{"formula": "Co3O4", "sg": "Fd-3m", "case": "C substituting for O, 12.5% C", "xc": "DFT (PBE)", "remark": "doubtful: the cells may be in different spin or electronic states, so their differences needn't come from the stated change", "lattice parameter a [Å]": 8.087, "mean distance between the dopant and its 4 nearest neighbours [Å]": 1.878, "relative variation of the volume per atom [%]": 2.007}
{"formula": "TaSiC2", "sg": "P3m1", "case": "As substituting for C (next to 1 Si and 3 Ta), 25% As", "xc": "DFT (PBEsol)", "lattice parameter a [Å]": 3.211, "lattice parameter c [Å]": 12.17, "mean distance between the dopant and its 4 nearest neighbours [Å]": 2.507, "relative variation of the volume per atom [%]": 11.68}
{"formula": "ScGe2SbS5", "sg": "P3m1", "xc": "rev-vdW-DF2", "lattice parameter a [Å]": 3.808, "lattice parameter c [Å]": 15.31, "crystallographic density D_x [g cm⁻³]": 4.079, "nearest-neighbor distance averaged over all atoms [Å]": 2.628, "mean spacing of neighbouring layers [Å]": 15.31}
{"formula": "Mg4Na4Sb3P", "sg": "Cm, No. 8", "xc": "r2SCAN meta-GGA", "lattice parameter a [Å]": 21.07, "b [Å]": 4.642, "lattice parameter c [Å]": 8.037}
{"formula": "rutile chromium dioxide", "sg": "P4_2/mnm, No. 136", "xc": "r2SCAN meta-GGA", "lattice parameter a [Å]": 4.418, "lattice parameter c [Å]": 2.919, "experiment": "a = 4.41 Å"}
{"formula": "aluminum niobate (AlNbO4)", "sg": "Cmmm, No. 65", "xc": "DFT (PBE)", "lattice parameter a [Å]": 6.431, "b [Å]": 6.581, "lattice parameter c [Å]": 2.996, "crystallographic density D_x [g cm⁻³]": 4.816, "nearest-neighbor distance averaged over all atoms [Å]": 1.958, "average distance from Nb to its 6 nearest neighbors [Å]": 1.991}
{"formula": "Cd2Ba3Sb4", "sg": "C2/m, No. 12", "xc": "DFT (PBE)", "lattice parameter a [Å]": 18.13, "b [Å]": 4.933, "lattice parameter c [Å]": 7.823, "crystallographic density D_x [g cm⁻³]": 5.753, "nearest-neighbor distance averaged over all atoms [Å]": 3.138, "angle β between the conventional lattice vectors a and c [deg]": 112.0, "experiment": "a = 17.835, b = 4.867, c = 7.684 Å (120 K, X-ray diffraction, on the paper's own axes)"}
{"formula": "sodium ferrate (Na2FeO4)", "sg": "Cmcm, No. 63", "case": "magnesium incorporated on the sodium sublattice (MgNa) (6-fold site), x_Mg = 8.33%", "xc": "DFT (PBE)", "lattice parameter a [Å]": 5.802, "b [Å]": 9.219, "lattice parameter c [Å]": 7.167, "mean distance between the dopant and its 6 nearest neighbours [Å]": 2.140, "relative variation of the volume per atom [%]": -3.661}
{"formula": "Zn2As3I", "sg": "C2/c, No. 15", "xc": "DFT (PBE)", "lattice parameter a [Å]": 8.089, "b [Å]": 9.377, "lattice parameter c [Å]": 7.820, "crystallographic density D_x [g cm⁻³]": 5.484, "nearest-neighbor distance averaged over all atoms [Å]": 2.536, "angle β between the conventional lattice vectors a and c [deg]": 99.90}
{"formula": "GeSb4Te4", "sg": "P-3m1, No. 164", "case": "bismuth incorporated on the antimony sublattice (BiSb) (6-fold site), 1 in every 16 substituted", "xc": "DFT (PBE)", "lattice parameter a [Å]": 4.339, "lattice parameter c [Å]": 17.60, "mean distance between the dopant and its 6 nearest neighbours [Å]": 3.165, "relative variation of the volume per atom [%]": 0.536}
{"formula": "Fe6CoPt", "sg": "R-3m, No. 166", "xc": "DFT (PBEsol)", "lattice parameter a [Å]": 4.055, "lattice parameter c [Å]": 19.88}
{"formula": "CuCdSe2", "sg": "R3m, No. 160", "case": "chlorine incorporated on the selenium sublattice (ClSe) (next to 1 Cd and 3 Cu), x_Cl = 7.14%", "xc": "DFT (PBEsol)", "lattice parameter a [Å]": 4.081, "lattice parameter c [Å]": 20.06, "mean distance between the dopant and its 4 nearest neighbours [Å]": 2.715, "relative variation of the volume per atom [%]": 1.542}
{"formula": "MgCuPI", "sg": "Pmm2", "xc": "DFT (PBE)", "lattice parameter a [Å]": 3.761, "b [Å]": 4.347, "lattice parameter c [Å]": 6.438}
{"formula": "ruthenium (Ru)", "xc": "DFT (PBE)", "lattice parameter a [Å]": 2.721, "lattice parameter c [Å]": 4.298, "experiment": "a = 2.71, c = 4.28 Å (hexagonal)"}
{"formula": "GeSiO4", "sg": "Cmmm", "case": "Sb substituting for Si, 1 in 4", "xc": "DFT (PBE)", "lattice parameter a [Å]": 6.347, "b [Å]": 6.332, "lattice parameter c [Å]": 2.889, "mean distance between the dopant and its 6 nearest neighbours [Å]": 2.042, "relative variation of the volume per atom [%]": 8.399}
{"formula": "zirconium silicon sulfide (ZrSiS)", "sg": "Cmme, No. 67", "case": "phosphorus incorporated on the sulfur sublattice (PS), 1-in-8 doping, with +1.6% equibiaxial strain parallel to (110)", "xc": "DFT (PBEsol)", "lattice parameter a [Å]": 4.952, "b [Å]": 5.050, "lattice parameter c [Å]": 8.170, "mean distance between the dopant and its 5 nearest neighbours [Å]": 2.686, "relative variation of the volume per atom [%]": 0.122}